monolayer GeSe/Ti(0001) was studied in r²SCAN+rVV10 (remark: the sheet didn't stay whole), where its unrelaxed work of separation equals 4.854 J/m², its spacing equals 2.048 Å, its work function of the contact equals 4.591 eV and its change of vacuum level on adding the sheet equals 0.155 eV.

a tetragonal CdGeAs₂(110)/tetragonal AlInAs₂(100) [zincblende (110)] junction was studied in r²SCAN+rVV10 with HSE06 band edges (remark: not checked against measurements), where its valence offset (film less substrate) equals 0.25 eV and its conduction offset (film less substrate) equals -0.70 eV.

In0.25Al0.75Sb/AlAs0.0625Sb0.9375 on GaSb(001) was studied in HSE06 + spin-orbit coupling, where its electron barrier from the first layer into the second equals 0.014 eV, its hole barrier from the first layer into the second equals 0.226 eV, its calculated first layer's gap equals 1.262 eV and its calculated second layer's gap equals 1.502 eV.

Cmcm ZrGe2(021) on Fm-3m HfN(100) was studied in r²SCAN+rVV10, where its work of separation equals 1.87 J/m², its shortest distance across equals 2.52 Å and its contact potential equals 2.64 eV.

K(110) on NaTaO3(120) (orthorhombic perovskite structure) was studied in r²SCAN+rVV10 with HSE06 band edges, where its electron barrier equals -0.43 eV.

Within dielectric-dependent PBE0, amorphous Si₃N₄/monolayer MoS₂ (remark: a learned potential made the glass; this method failed its lab check) is found to have a calculated insulator gap of 4.655 eV.

Within a dielectric-dependent hybrid + spin-orbit coupling, the Ba₀.₅Sr₀.₅Zr₀.₅Sn₀.₅O₃/LaLuO₃ heterojunction on a (001) Ba₀.₅Sr₀.₅Zr₀.₅Sn₀.₅O₃ substrate is found to have a hole barrier from the first layer into the second of -0.902 eV, a calculated first layer's gap of 6.576 eV and a calculated second layer's gap of 6.608 eV.

cubic ThP(100) on top of orthorhombic Rb₂S₃(100) was studied in r²SCAN+rVV10 (remark: this method failed a lab check: work of separation), where its work of separation equals 1.01 J/m².

cubic Ir(100) on top of hexagonal RhTe(101̄0) was studied in r²SCAN+rVV10, where its work of separation equals 2.88 J/m², its shortest distance across equals 2.46 Å and its contact potential equals 0.91 eV.

Within HSE06 + spin-orbit coupling, the In₀.₀₆₂₅Al₀.₅Ga₀.₄₃₇₅N/GaN heterojunction on a (101̄0) GaN substrate (remark: this method failed a lab check: barrier for holes) is found to have a hole barrier from the first layer into the second of -0.150 eV.

ScN [Fm3̄m, #225] was studied in r2SCAN meta-GGA (remark: a coarse k-mesh leaves it low), where its electronic permittivity equals 10.0. Experiment gives ScN (Fm-3m) an electronic permittivity of 8.3 (film, spectroscopic ellipsometry).

Within r2SCAN meta-GGA, ZnS(110) covered by CoSi₂ is found to have an interface energy of 1.61 J/m².